Calculated properties

compound & symmetry & system & method & volume [A^3/atom] & expt. \\
\hline
hexagonal MgCd$_{2}$S$_{3}$ & P6$_{3}$mc & at 1.5 GPa & DFT (PBE) & 24 & - \\
t-tellurium & - & -0.75% uniaxial strain along [11-20] & PBE+rVV10L & 33 & unstrained Te (P3121): volume 33.94 Å³/atom (diffraction) \\
Ge3C & P63mc & - & DFT (PBE) & 18 & - \\
MgCd3S2Se2 & Amm2 & -1.2% biaxial strain in the (010) plane & SevenNet-0 (machine-learned potential) & 27 & - \\
orthorhombic Fe$_{6}$CoNi & Amm2 & -0.5% biaxial strain in the (001) plane & EAM (force field) & 12 & - \\
tetragonal NaCu$_{4}$Se$_{3}$ & P4/mmm & - & r2SCAN meta-GGA & 18 & - \\
D022 vanadium trialuminide & - & - & DFT (PBEsol) & 14 & - \\
BaPbSn2O6 & Pmm2 & - & CHGNet 0.3.0 (machine-learned potential) & 15 & - \\
hexagonal MnCo$_{3}$ & P$\bar{6}$m2 & - & SevenNet-0 (machine-learned potential) & 10 & - \\
trigonal lanthanum yttrium sulfide & P3m1 & - & DFT (PBE) & 25 & - \\
AgZnH3 & Pm-3m & - & PET-OMat-S (machine-learned potential) & 10 & - \\
Ta5W2C7 & R-3m & +0.75% biaxial strain in the (0001) plane & PET-OMat-S (machine-learned potential) & 11 & - \\
orthorhombic HfV$_{3}$Si$_{8}$ & Amm2 & -1.5% uniaxial strain along [001] & rSCAN & 14 & - \\
tetragonal NbMoRu$_{2}$ & P4/mmm & +1.5% biaxial strain in the (100) plane & DFT (PBEsol) & 15 & - \\
tetragonal SrCu$_{2}$O$_{2}$ & I4$_{1}$/amd & - & MACE-MPA-0 (machine-learned potential) & 15 & - \\
rhombohedral Ge$_{2}$Bi$_{2}$STe$_{4}$ & R3m & - & rev-vdW-DF2 & 30 & - \\
Na3As-type sodium antimonide & - & - & r2SCAN meta-GGA & 29 & volume 29.48 Å³/atom (diffraction) \\
tetragonal ordered ZnS$_{0.6}$Te$_{0.4}$ & I$\bar{4}$m2 & - & PET-OMat-S (machine-learned potential) & 24 & - \\
tetragonal barium indate & I4/mmm & - & DFT (PBEsol) & 17 & Ba2In2O5 (Ima2): volume 16.97 Å³/atom (diffraction) \\
BP & Fmm2 & - & GFN1-xTB (tight binding) & 16 & BP (F-43m): volume 11.68 Å³/atom (diffraction) \\
orthorhombic SbTaCl$_{8}$ & Cmmm & at 1 GPa & optB88-vdW & 26 & - \\
SnSi6C7 & R3m & - & DFT (PBEsol) & 11 & - \\
orthorhombic cobalt(II) chromate & Cmcm & - & MACE-MPA-0 (machine-learned potential) & 13 & volume 11.92 Å³/atom (diffraction) \\
MnFePtPd9 & P3m1 & - & MACE-MPA-0 (machine-learned potential) & 15 & - \\